Simulation summary

ScY6GaN8 (P3m1), on the lattice of ScIn6GaN8 by SOGGA11-X -> calculated minimum direct band gap 5.109 eV, median photon energy hν for optical transitions 9.432 eV
beta-V<sub>2</sub>O<sub>5</sub> by vdW-DF2 -> calculated minimum direct band gap 1.739 eV [experiment: V2O5 (Pmmn): smallest direct gap 2.3 eV (powder, diffuse reflectance)]
Pb<sub>5</sub>S<sub>2</sub>SeTe<sub>2</sub> (I4mm), at 2 GPa by GGA-PBEsol (remark: doubtful: the gap is so narrow that the bands may be crossed or inverted) -> calculated minimum direct band gap 0.193 eV
C6H6INO (P21), at 1.5 GPa by HSE06+D3 (remark: doubtful: the cell may not be fully relaxed) -> calculated minimum direct band gap 4.514 eV
Cs<sub>2</sub>CuAuC<sub>4</sub> (P4/mmm) by DSH -> calculated minimum direct band gap 4.152 eV
C<sub>10</sub>H<sub>4</sub>N<sub>2</sub>S<sub>2</sub> (P-1), +1% (010) biaxial strain by HSE06+D3 -> calculated minimum direct band gap 3.003 eV, hole effective mass (harmonic mean over directions) 2.048 m_0
gamma-GaSe, uniaxially strained by +0.8% along [1-100] by HSE06+D3 -> calculated minimum direct band gap 1.825 eV, strain energy E<sub>s</sub> 0.351 meV per atom, applied uniaxial stress (σ > 0 for tension) 0.775 GPa [experiment: unstrained GaSe (R3m): band gap 2.01 eV (295 K, photoluminescence peak)]
Al<sub>4</sub>BP<sub>5</sub> (R3m) by r²SCAN -> calculated minimum direct band gap 1.376 eV
Be<sub>3</sub>Zn<sub>3</sub>SeTe<sub>5</sub> (P3m1) by HSE -> calculated minimum direct band gap 1.918 eV, hole effective mass (harmonic mean over directions) 0.363 m_0
As<sub>4</sub>Se<sub>2</sub>S<sub>3</sub> (C2/c), under uniaxial strain of -3.6% in the [100] direction, other dimensions fixed by revPBE0 -> calculated minimum direct band gap 2.099 eV, median photon energy hν for optical transitions 5.444 eV
SiO<sub>2</sub> (P2<sub>1</sub>/c) by GAM -> calculated minimum direct band gap 5.527 eV [experiment: SiO2 (P42/mnm): optical gap 8.75 eV (single crystal, 290 K, optical absorption threshold)]
Sr<sub>6</sub>TeS<sub>4</sub>Se (C2/m) by r²SCAN -> calculated minimum direct band gap 2.868 eV
PbSnCdSe<sub>3</sub> (Imm2) by GW (G0W0@r2SCAN) -> calculated minimum direct band gap 1.143 eV
CuMoSe4 (P-1) by HISS (remark: doubtful) -> calculated minimum direct band gap 0.623 eV
Cu<sub>2</sub>ZnSiS<sub>4</sub> (Pc), ε<sub>biax</sub> = -4.5% in the (001) plane, all other strains zero by evGW0@PBEsol -> calculated minimum direct band gap 2.955 eV [experiment: unstrained Cu2ZnSiS4 (wurtz-stannite, Pmn21): smallest direct gap 3.48 eV (single crystal, E parallel to c, extrapolated to 0 K, piezoreflectance)]
rhombohedral β-CuCNS by HSE -> calculated minimum direct band gap 3.798 eV, median photon energy hν for optical transitions 6.771 eV [experiment: CuCNS (rhombohedral beta-CuCNS, R3m): smallest direct gap 3.84 eV (film, UV-vis absorption)]
GaIn<sub>3</sub>N<sub>4</sub> (Imm2) by HSE -> calculated minimum direct band gap 1.248 eV
BeSe2 (Pnnm) by PBE0 -> calculated minimum direct band gap 2.047 eV
GeTeF<sub>6</sub> (R-3) by HSE -> calculated minimum direct band gap 2.232 eV
La<sub>5</sub>AgS<sub>8</sub> (I-4), -0.8% (100) biaxial strain by HSE -> calculated minimum direct band gap 2.795 eV, strain energy E<sub>s</sub> 1.092 meV per atom, average in-plane stress (tensile positive) -1.162 GPa
3C-SiC (F-43m), -1% biaxial strain in the (111) plane by AM05 -> calculated minimum direct band gap 4.385 eV [experiment: unstrained SiC (cubic, F-43m): smallest direct gap 6.0 eV (300 K)]
Ge<sub>2</sub>H<sub>6</sub>Zn (P2<sub>1</sub>/c) by r²SCAN -> calculated minimum direct band gap 3.163 eV
Si<sub>2</sub>H<sub>2</sub>Cl<sub>4</sub> (P2<sub>1</sub>/c), at 6 GPa by EV93 -> calculated minimum direct band gap 4.802 eV
Ba<sub>3</sub>SrGe<sub>2</sub>O<sub>6</sub> (P-3m1), -1% (10-10) biaxial strain by rev-vdW-DF2 -> calculated minimum direct band gap 2.366 eV